According to SOGGA, cubic Ca$_{2}$AuBi (Fm$\bar{3}$m) ((001)-plane biaxial strain: -0.75%) has a volume of 26 Å^3/atom. According to r²SCAN, monoclinic Mg$_{6}$Hf$_{2}$ZrIn$_{3}$ (C2/m) (P = 2 GPa) has a volume of 21 Å^3/atom. According to PET-MAD-S 1.6 (machine-learned potential), hexagonal MgAgZn (P$\bar{6}$m2) has a volume of 17 Å^3/atom. At the HSE06 level, monoclinic InGaB$_{2}$N$_{3}$Sb (Cm) shows a volume of 17 Å^3/atom. According to r²SCAN, monoclinic AgSbS (C2/m) has a volume of 25 Å^3/atom. According to r²SCAN, CaC$_{2}$-III has a volume of 16 Å^3/atom. As measured, CaC2 (P-1) has a volume of 16.32 Å³/atom (diffraction). At the r²SCAN level, monoclinic Li$_{2}$CdSnTe$_{3}$Se (Cm) shows a volume of 31 Å^3/atom. At the rVV10 level, monoclinic Sn$_{3}$GeSe$_{4}$ (Pm) (-2.25% uniaxial deformation along [010]) shows a volume of 28 Å^3/atom. At the MACE-MPA-0 (machine-learned potential) level, rhombohedral MgWCl$_{6}$ (R$\bar{3}$) shows a volume of 24 Å^3/atom. According to r2SCAN+SOC, tetragonal Ti$_{2}$NbSi$_{2}$ (P4/mbm) (-3% uniaxial deformation along [110]) has a volume of 15 Å^3/atom. According to PET-MAD-S 1.6 (machine-learned potential), cubic spinel Zn2GeO4 (Fd-3m) has a volume of 10 Å^3/atom. As measured, Zn2GeO4 (R-3) has a volume of 13.41 Å³/atom (diffraction). At the PET-OMat-S (machine-learned potential) level, trigonal Zn$_{5}$HgS$_{2}$Te$_{4}$ (P3m1) shows a volume of 27 Å^3/atom. According to HSE06+D3(BJ), trigonal HfZr$_{2}$Se$_{3}$Te$_{3}$ (P3m1) (P = 1.5 GPa) has a volume of 25 Å^3/atom. According to PBEsol, rhombohedral Al$_{4}$C$_{3}$ ((10$\bar{1}$0)-plane biaxial strain: +1%) has a volume of 12 Å^3/atom. When unstrained Al4C3 (R-3m) is measured, the volume is 11.42 Å³/atom (diffraction). According to rVV10, monoclinic GaSnSe (C2/m) has a volume of 30 Å^3/atom. At the r2SCAN+rVV10 level, trigonal Sn$_{3}$TiS$_{2}$Se$_{3}$ (P3m1) shows a volume of 25 Å^3/atom.